Computed values

compound  space group  case  method  remark  result  observed
HgGaAlS3Se  P1  -1% biaxial strain in the (010) plane  PBEsol  -  lowest optical phonon at the zone centre (negative if imaginary) 53.58 cm⁻¹; mean electronic relative permittivity 7.004; long-wavelength refractive index (mean over directions) 2.647  -
Ag3AlGa2O6  C2/m  -1% uniaxial strain along [001]  r2SCAN  -  energy relative to the unstrained cell 0.562 meV/atom; uniaxial stress, positive in tension -1.511 GPa  -
GeSiC2  No. 160  at 20 GPa  HSE12s  -  calculated smallest direct gap 2.864 eV  -
AuSr2P  No. 225  -  SOGGA  doubtful  static dielectric constant 43.9  -
Zn2Sn2S3Se  No. 156  -  PBEsol  without LO-TO splitting  highest zone-center phonon frequency 310 cm⁻¹  -
SiGe  No. 186  -  GFN1-xTB (tight binding)  without LO-TO splitting  highest zone-center phonon frequency 333 cm⁻¹  Si0.5Ge0.5 (diamond-type random alloy, Fd-3m): highest zone-centre phonon = 490 cm⁻¹ (film, 300 K, Raman scattering)
SnZr2Ba3O9  No. 164  -  r2SCAN  -  formation energy -3.24 eV per atom  -
AlCo2FeC  No. 123  -1% biaxial strain in the (100) plane  PBEsol  without LO-TO splitting  highest zone-center phonon frequency 739 cm⁻¹  -